First-principles data

As_Se in 1T-SnSe2 (1 in 18) was studied in LDA (remark: doubtful: it includes the strain energy of another functional's geometry), where its substitutional energy equals 1.3 eV.
Within PBE0@PBE, the Mg3CdO4 (010) surface [No. 12] (7.7 Å film) is found to have a calculated energy gap of 3.0 eV.
the B2PSb (11-20) surface [No. 156] (5.2 Å film) was studied in revPBE (remark: doubtful: it includes the strain energy of another functional's geometry), where its specific surface energy equals 0.8 J m-2.
Within HSE06@PBE, the YAgTe2 (100) surface [No. 113] (13.8 Å film) is found to have a calculated direct gap E_g,dir of 1.611 eV.
HfZrSn2Si4O16 [No. 115] was studied in PBE, where its hole effective mass m_h* harmonically averaged over directions equals 2.381 m₀ and its excess enthalpy over a mechanical mixture of I-4m2 HfSnSi2O8 and I-4m2 ZrSnSi2O8 equals 0.176 meV atom⁻¹.
In2Al5Ga [No. 69] was studied in PBE, where its near-Fermi-level density of states (DOS, window half-width ≈ 0.4 eV) equals 0.422 states/eV per atom and its excess enthalpy over a mechanical mixture of Pmmm InAl3 and Pmmm InGa3 equals 18.15 meV atom⁻¹.
the Fe3PtPd2 (110) surface [No. 123] (5.8 Å film) was studied in PBE, where its near-Fermi-level density of states (DOS, window half-width ≈ 0.2 eV) equals 0.953 states/eV per atom, its spin polarisation of the electronic states near the Fermi level equals -71.30 % and its maximum spin magnetic moment on a single atom equals 3.190 μB.
Within PBE, the Nb3CN2 (010) surface [No. 71] (8.8 Å film) is found to have a specific surface energy of 1.3 J m-2.
InP [No. 44] (under -1.2% of biaxial strain in the (110) plane) was studied in PBE, where its unit cell dimension a equals 4.155 Å, its unit-cell parameter b equals 4.254 Å and its unit-cell edge length c equals 5.876 Å.
Within PBE, CoIr [C2/m] is found to have a D_calc of 16.28 g/cm^3, a mean nearest-neighbour (NN) spacing of 2.594 Å, a unit cell dimension a of 9.569 Å, a unit-cell parameter b of 2.685 Å, a unit-cell edge length c of 4.499 Å and a conventional-cell β of 117.5 degrees.
Within PBE, the La2Cu2In (101) surface [No. 127] (5.3 Å film) is found to have a work function of 2.7 eV.
A 2D slab of WSTe [No. 186] (2 layers) was studied in r²SCAN (remark: doubtful), where its ionization potential equals 3.1 eV.
Within LAK, PtCuTe2 [P4/mmm] is found to have a calculated energy gap of 0.0 eV.
PdPt7Se8 [No. 6] was studied in PBEsol, where its D_calc equals 11.21 g/cm^3, its mean nearest-neighbour (NN) spacing equals 2.430 Å, its unit cell dimension a equals 6.703 Å, its unit-cell parameter b equals 6.919 Å, its unit-cell edge length c equals 6.718 Å and its conventional-cell β equals 90.10 degrees.
HfTiZr2O8 [No. 2] was studied in LDA, where its atomic volume equals 12 Å3/atom.
Within PBEsol, the hcp Co (0001) surface [No. 194] (7.9 Å film) is found to have a mean nearest-neighbour (NN) spacing of 2.384 Å, a vertical distance between the film's topmost and bottommost nuclei of 5.875 Å and a minimum interatomic distance of 2.384 Å.
the InBi (10-10) surface [No. 194] (7.2 Å film) was studied in PBE+D3(BJ), where its work function equals 4.1 eV.
Within MACE-MPA-0 (machine-learned potential), Ga_Sc (q = 0) in ScGaN2 [No. 166] (28-atom cell, from the pure elements) is found to have an E_form of 3.9 eV.
In3Al2P4As [No. 160] was studied in PET-OMat-S (machine-learned potential), where its bulk modulus equals 64 GPa.
V_Zn (q = 0) in MgZnO2 [No. 156] (36-atom cell) was studied in HSE06, where its calculated maximum bandgap in the neighbourhood of the Fermi energy equals 2.610 eV, its calculated HOMO-LUMO gap equals 0.037 eV, its M_tot per cell equals 2 μB and its maximum spin magnetic moment on a single atom equals 0.379 μB. Experimentally, MgZnO2 (alloy, P63mc) has a band gap of 4.5 eV (film).
Within r²SCAN, GaAl [No. 12] is found to have a calculated energy gap of 0.0 eV.
the B1 PbSe (001) surface (12.2 Å film) was studied in PBEsol, where its mean nearest-neighbour (NN) spacing equals 2.860 Å, its vertical distance between the film's topmost and bottommost nuclei equals 9.036 Å and its minimum interatomic distance equals 2.846 Å.
the In2GaAsP2 (010) surface [No. 9] (6.2 Å film) was studied in PBEsol, where its calculated direct gap E_g,dir equals 0.827 eV.
RuTeSe [No. 198] was studied in PET-OMat-S (machine-learned potential), where its formation energy per atom equals -0.4 eV per atom.
Hf3AlC [No. 63] was studied in PET-OMAD-S (machine-learned potential), where its polycrystalline shear modulus in the Voigt-Reuss-Hill approximation equals 80.03 GPa, its aggregate Young's modulus Y (VRH) equals 199.0 GPa, its maximum zone-centre vibrational frequency of the computational cell equals 580.2 cm⁻¹, its polycrystalline Poisson's ratio ν (Hill average) equals 0.243, its polycrystalline longitudinal sound velocity equals 4.588 km/s and its transverse acoustic velocity v_T in polycrystalline form equals 2.674 km/s.
the RuIr (110) surface [No. 123] (3.8 Å film) was studied in PBEsol, where its near-Fermi-level density of states (DOS, window half-width ≈ 0.2 eV) equals 1.851 states/eV per atom.
Within revPBE, the RuPdSi4 (11-20) surface [No. 166] (8.1 Å film) is found to have a work function of 4.5 eV.
Within PW91, Bi_Ti (site 2 of 2) in HfTi3O8 [No. 71] (1 in 9) (remark: doubtful) is found to have a M_tot per cell of 0.333 μB and a maximum spin magnetic moment on a single atom of 0.066 μB.
Within LDA, ScTiN2 [P4/mmm] is found to have a near-Fermi-level density of states (DOS, window half-width ≈ 0.4 eV) of 0.267 states/eV per atom and a maximum zone-centre vibrational frequency of the computational cell of 625.9 cm⁻¹.
Within PBEsol, SiGeO4 [No. 20] is found to have an excess enthalpy over a mechanical mixture of P41212 SiO2 and P41212 GeO2 of 13.58 meV atom⁻¹.
TaMoN2 [No. 164] was studied in PET-MAD-S 1.6 (machine-learned potential), where its polycrystalline shear modulus in the Voigt-Reuss-Hill approximation equals 183.6 GPa, its aggregate Young's modulus Y (VRH) equals 454.7 GPa, its C11 equals 459.1 GPa, its C12 equals 171.2 GPa, its C13 equals 198.6 GPa and its C33 equals 568.5 GPa.
Within PET-MAD-S 1.6 (machine-learned potential), Cs2SrPbF6 [No. 225] is found to have an atomic volume of 22 Å3/atom.